LaFe10Ga3C (Fmm2) by DFT-PBE => length of lattice vector a 11.76 angstrom, cell length b 11.86 angstrom, c 11.51 angstrom
In2GaP3 (Imm2) by optB88-vdW => softest optical mode frequency at q = 0 (negative if unstable) 57.75 cm⁻¹
AgAsS2 (R-3), +2% biaxial strain in the (0001) plane, other dimensions held by DFT-PBEsol => strain energy per atom 5.062 meV per atom, average in-plane stress (tensile positive) 1.989 GPa
Na2ZnCr2O6 (Fdd2) by PBE+U => maximum site-projected spin moment 2.040 μ_B
PbAl2Te4 (I422) by rev-vdW-DF2 (remark: without LO-TO splitting) => highest phonon wavenumber at q = 0 (without LO–TO splitting) 338 cm⁻¹
SrLa3As3S (P-6m2) by DFT (r2SCAN) => calculated minimum direct band gap 1.288 eV
SnSb (P6/mmm) by DFT (r2SCAN) => length of lattice vector a 3.248 angstrom, c 6.161 angstrom, ρ_calc 7.093 g/cm^3, mean NN distance 3.080 angstrom [expt.: SnSb (B1, Fm-3m): density = 6.94 g/cm³]
orthorhombic SiS2, at 2 gigapascals by DFT (LDA) => me* 0.70 m_0
ordered Cd0.25Mg0.75Te (Amm2) by PET-OMAD-S+D3(BJ) (machine-learned potential) => atomic volume 33.7 Å3/atom
Sc2GaBiO6 (Cm) by DFT (LDA) (remark: doubtful) => hole effective mass (harmonic mean over directions) 1.586 m_0
CsCl-type PdCu by DFT-PBEsol => mean carrier speed at the Fermi energy 3.686 10⁵ m/s, G_Hill 53.20 GPa, aggregate Young's modulus Y (VRH) 145.6 GPa, c11 208.2 GPa, c12 172.2 GPa, c44 105.7 GPa
CaCdGeP2 (P63mc), -2% strain applied along the [11-20] axis by DFT-PBEsol => softest optical mode frequency at q = 0 (negative if unstable) 33.78 cm⁻¹
CaY2FeO6 (R-3) by MACE-MPA-0 (machine-learned potential) (remark: without LO-TO splitting) => highest phonon wavenumber at q = 0 (without LO–TO splitting) 507 cm⁻¹
SiC11 (P-6m2) by GFN1-xTB (tight binding) => softest optical mode frequency at q = 0 (negative if unstable) -925.3 cm⁻¹
Hg2Mg3S2Se3 (R3m) by DFT-PBEsol => ρ_calc 4.981 g/cm^3, mean NN distance 2.529 angstrom, length of lattice vector a 4.186 angstrom, c 51.07 angstrom, average of the 4 shortest interatomic distances from the Mg site 2.542 angstrom
LuTe (P63/mmc) by PET-OMat-S (machine-learned potential) => enthalpy of formation -1.15 eV/atom
ordered Hf0.25Zr0.75Si2 (Amm2), with the lattice vectors of HfTi3Si8 by DFT-PBEsol => calculated bandgap energy 0.00 eV
WSiC2 (P3m1), -1% uniaxial strain along [11-20] by DFT (r2SCAN) => DOS near EF (about ±0.4 eV) 0.312 states/eV per atom
MnFe2 (Cmmm) by revPBE (remark: doubtful: it includes the strain energy of another functional's geometry) => enthalpy of formation 0.10 eV/atom
t-Se by DFT-PBE => ρ_calc 4.532 g/cm^3, mean NN distance 2.407 angstrom, c 5.056 angstrom, average of the 2 shortest interatomic distances from the Se site 2.407 angstrom [expt.: density = 4.82 g/cm³ (grey, 293 K), a = 4.35, c = 4.95 Å (286 K)]
HgTlTe (Pnma) by optB88-vdW => enthalpy of formation -0.14 eV/atom
cubic HgF2, with the lattice vectors of CdF2 by LDA+U => K0 181 GPa [expt.: HgF2 (Fm-3m): bulk modulus = 94.4 GPa (powder, high-pressure X-ray diffraction)]
Nb3Co4Si7 (Cmcm) by DFT-PBE => length of lattice vector a 3.450 angstrom, cell length b 22.41 angstrom, c 9.927 angstrom
GeHf5N8 (F-43m) by DFT-PBE => me* 0.58 m_0